DFT (r2SCAN) run on In2AlGaN3As in Cm (remark: without LO-TO splitting) finished: maximum zone-center phonon frequency (no LO-TO splitting) = 652 1/cm
DFT (PBE) run on InAlAsSb in Pmm2, +1.5% biaxial strain in the (100) plane (remark: without LO-TO splitting) finished: maximum zone-center phonon frequency (no LO-TO splitting) = 310 1/cm
PET-MAD-S 1.6 (machine-learned potential) run on CsTlTiCl6 in P3m1 (remark: without LO-TO splitting) finished: maximum zone-center phonon frequency (no LO-TO splitting) = 322 1/cm
MACE-MPA-0 (machine-learned potential) run on NbWHf2O8 in Pm (remark: without LO-TO splitting) finished: maximum zone-center phonon frequency (no LO-TO splitting) = 695 1/cm
DFT (PBEsol) run on CsTlF2 in P4/mmm (remark: without LO-TO splitting) finished: maximum zone-center phonon frequency (no LO-TO splitting) = 191 1/cm
DFT (PBE) run on PdCuSn2 in P-3m1 (remark: without LO-TO splitting) finished: maximum zone-center phonon frequency (no LO-TO splitting) = 203 1/cm
SevenNet-l3i5 (machine-learned potential) run on GeSi3O8 in C2, at 8 GPa (remark: without LO-TO splitting) finished: maximum zone-center phonon frequency (no LO-TO splitting) = 1097 1/cm
DFT (PBE) run on wurtzite magnesium monoxide in P63mc (remark: without LO-TO splitting) finished: maximum zone-center phonon frequency (no LO-TO splitting) = 522 1/cm; vs experiment: MgO (rocksalt, Fm-3m): highest zone-centre phonon = 396.5 cm⁻¹ (single crystal, 295 K, infrared reflectance)
DFT (PBE) run on NbTaC2 in P4/mmm (remark: without LO-TO splitting) finished: maximum zone-center phonon frequency (no LO-TO splitting) = 605 1/cm
DFT (PBEsol) run on cubic lanthanum aluminium oxide in Pm-3m, +1.5% uniaxial strain along [111] (remark: without LO-TO splitting) finished: maximum zone-center phonon frequency (no LO-TO splitting) = 675 1/cm
PET-OMat-S (machine-learned potential) run on LuLaCrGa6 in F-43m (remark: without LO-TO splitting) finished: maximum zone-center phonon frequency (no LO-TO splitting) = 251 1/cm
PET-OMat-S (machine-learned potential) run on Sn3C2Si in Cm (remark: without LO-TO splitting) finished: maximum zone-center phonon frequency (no LO-TO splitting) = 911 1/cm